DFT results

In the lab, Bi2Te3 (hexagonal, R-3m) shows a formation enthalpy of -78.7 kJ/mol, or -0.163 eV/atom (298 K). r²SCAN+D3(BJ) gives Bi2Te3 (space group Fmm2) a formation energy of -0.25 eV/atom. HISS gives PdCuIn$_{2}$ (space group P$\bar{6}$m2) (remark: doubtful) an avg. Fermi velocity v$_{F}$ of 9.384 10⁵ m/s. r²SCANh predicts that CuAgZnBr$_{4}$ (space group P1) has a theoretical band-gap energy of 2.43 eV. r²SCAN-L gives FePt$_{2}$Ni (space group P4/mmm) (under +2.25% shear between [110] and [001]) a magnetization M of 1.21 Bohr magnetons per atom. When Fe3Ga (Fm-3m) is measured, the ordered moment is 1.5 μB (for Fe, 298 K, site A). DFT (LDA) predicts that L12 Fe$_{3}$Ga (space group Pm$\bar{3}$m) (parallel spins) has a density of states within about 0.2 eV of the Fermi energy of 0.750 states/eV per atom, an avg. Fermi velocity v$_{F}$ of 2.621 10⁵ m/s, a DOS spin polarization near E$_{F}$ of 7.43 % and a largest atomic spin magnetic moment of 2.160 μB. HSE06+D3 predicts that In$_{2}$S$_{2}$Se (space group R$\bar{3}$m) (with the lattice vectors of Sb$_{2}$S$_{2}$Se) has a theoretical min. direct gap of 1.558 eV, a G$_{Hill}$ of 11.28 GPa, a polycrystalline Young's modulus (Hill) of 27.21 GPa, an elastic stiffness coefficient c$_{11}$ of 97.42 GPa, an elastic stiffness coefficient c$_{12}$ of 33.02 GPa and an elastic stiffness coefficient c$_{13}$ of -0.33 GPa. DFT-PBEsol gives Zr$_{2}$OF$_{5}$ (space group I4/mmm) a density of states within about 0.2 eV of the Fermi energy of 0.441 states/eV per atom. r²SCAN+rVV10 predicts that MnAsS4 (space group C2/m) (spins up-up-down) has a largest atomic spin magnetic moment of 2.813 μB and an energy relative to the ferromagnetically initialized state of 42.70 meV per Mn atom. DFT-r2SCAN predicts that silver tetracyanoborate (AgBC$_{4}$N$_{4}$) (space group P$\bar{4}$3m) (-1.6% biaxial strain parallel to (001)) has an optical transition energy (median) of 8.194 eV, an energy difference ΔE with respect to the unstrained lattice of 0.338 meV atom⁻¹ and a mean in-plane stress σ$_{∥}$ (positive = tensile) of -0.138 GPa. DFT-PBEsol predicts that Hf$_{2}$GaN (space group P6$_{3}$/mmc) has a lowest optical-branch frequency at the BZ center (negative for an imaginary mode) of 57.94 cm⁻¹. DFT-PBEsol gives PbB$_{2}$SnO$_{6}$ (space group R$\bar{3}$) a mean atomic volume of 12.1 A^3/atom. WC predicts that CaIn2I4 (space group C2/m) has a theoretical min. direct gap of 2.323 eV. Experiment gives PbZrS3 (Pnma) a volume of 23.63 Å³/atom (diffraction). DFT-r2SCAN predicts that PbZrS$_{3}$ (space group Pm$\bar{3}$m) has a mean atomic volume of 24.8 A^3/atom. MS-PBEl predicts that MnS2 (space group Fd-3m) (on the lattice of TiS2) has a magnetization M of 1.00 Bohr magnetons per atom. DFT-HSE06 predicts that Ti$_{4}$Si$_{2}$CN (space group P$\bar{3}$m1) has a theoretical band-gap energy of 0.00 eV. PET-OMat-S (machine-learned potential) gives TiFeCo$_{4}$ (space group F$\bar{4}$3m) a bulk modulus of 170 GPa.